Q: What does HSE06 hybrid DFT give for CaCu [Cmcm] (constrained to the SrCu lattice)?
A: The density of states within about 0.2 eV of the Fermi level is 0.458 states/eV per atom and the mean Fermi velocity is 6.336 10⁵ m/s.

Task: estimate the r2SCAN meta-GGA result for Mg₅O₆Zn [R32] (biaxial ε∥ = +1%, (0001) plane).
Answer: strain normal to the (0001) plane -0.694 %

Task: estimate the DFT (PBEsol) result for N₃Nb₄ [Cmmm].
Answer: bulk modulus 304 GPa

Task: estimate the r2SCAN meta-GGA result for AlFe₂Mo [Fm-3m] (remark: not the ground state; doubtful).
Answer: density of states within about 0.2 eV of the Fermi level 1.005 states/eV per atom, mean Fermi velocity 2.471 10⁵ m/s, spin polarisation near the Fermi level -56.68 % and largest spin moment on one atom 2.165 μB

Q: What does PET-OMat-S (machine-learned potential) give for In₆NP₅ [Pmm2]?
A: The bulk modulus is 63 GPa.

Q: What does DFT (PBEsol) give for AuIn₂ [I4/mcm]?
A: The volume is 21.7 Å³/atom.
When AuIn2 (Fm-3m) is measured, the volume is 22.91 Å³/atom (diffraction).

Task: estimate the PET-OMAD-S (machine-learned potential) result for Cd₄S₃Se₂Sn [Imm2].
Answer: lowest optical phonon at the zone centre (negative if imaginary) 43.82 cm⁻¹

Task: estimate the r2SCAN meta-GGA result for MgZn3S2Se2 [Pm] (remark: without LO-TO splitting).
Answer: top optical phonon 350 cm-1

Q: What does HSE06 hybrid DFT give for AsGeTa [I4mm]?
A: The theoretical band gap is 0.00 eV.

Task: estimate the PET-OMat-S (machine-learned potential) result for Cd₂Mg₃S₆Zn [P-4m2] (remark: without LO-TO splitting).
Answer: top optical phonon 385 cm-1

Task: estimate the SCAN+rVV10 result for PdV₂ [P4/nmm].
Answer: density of states within about 0.2 eV of the Fermi level 0.887 states/eV per atom

Q: What does optB86b-vdW give for chalcopyrite AgGaSe₂ [I-42d] (+1.6% uniaxial deformation along [110])?
A: The energy relative to the unstrained cell is 0.932 meV/atom and the uniaxial stress, positive in tension is 0.756 GPa.

Q: What does WC give for CaGeN [P4/nmm]?
A: The volume is 15.7 Å³/atom.

Task: estimate the DFT (PBEsol) result for CsRbZnTe [F-43m].
Answer: elastic constant C44 10.74 GPa, Poisson's ratio (Hill average) 0.286, longitudinal speed of sound in a polycrystal 2.326 km/s, transverse speed of sound in a polycrystal 1.273 km/s and elastic Debye temperature 123.8 K

Task: estimate the PET-OMAD-S (machine-learned potential) result for Al₂As₂Ca [R-3m] (remark: without LO-TO splitting).
Answer: top optical phonon 409 cm-1

Task: estimate the r2SCAN meta-GGA result for BCaCu₃ [P4mm] (constrained to the CaPd₃B lattice).
Answer: lowest optical phonon at the zone centre (negative if imaginary) 90.40 cm⁻¹

Task: estimate the PET-OMAD-S (machine-learned potential) result for Ca₂PdPt [Fm-3m].
Answer: volume 20.4 Å³/atom

Task: estimate the SevenNet-l3i5 (machine-learned potential) result for AgS₂Y [Pmm2] (remark: without LO-TO splitting).
Answer: top optical phonon 261 cm-1

Task: estimate the r2SCAN meta-GGA result for Ti3NbN2 [Imm2] (remark: doubtful: the average over energy may be far from the value at the Fermi level itself, and can even change the other way).
Answer: density of states within about 0.2 eV of the Fermi level 0.512 states/eV per atom

Q: What does r2SCAN+D3(BJ) give for ordered ScOI₀.₇₅Br₀.₂₅ [Cm] (remark: doubtful)?
A: The hole mass (harmonic mean over directions) is 0.696 m_e.

Task: estimate the r2SCAN0+SOC result for HfSnSSe3 [Cm].
Answer: theoretical smallest direct gap 2.601 eV

Q: What does r2SCAN meta-GGA give for Ag2GaAl2 [P2/m]?
A: The volume is 17.9 Å³/atom.

Q: What does DFT (PBEsol) give for HfSi₆TaV [P2]?
A: The bulk modulus is 174 GPa.

Task: estimate the r2SCAN+D3(BJ) result for O₆V₂Zn [Amm2] (at a pressure of 4 GPa).
Answer: lowest optical phonon at the zone centre (negative if imaginary) -63.11 cm⁻¹, mean electronic relative permittivity 3.929 and long-wavelength refractive index (mean over directions) 1.982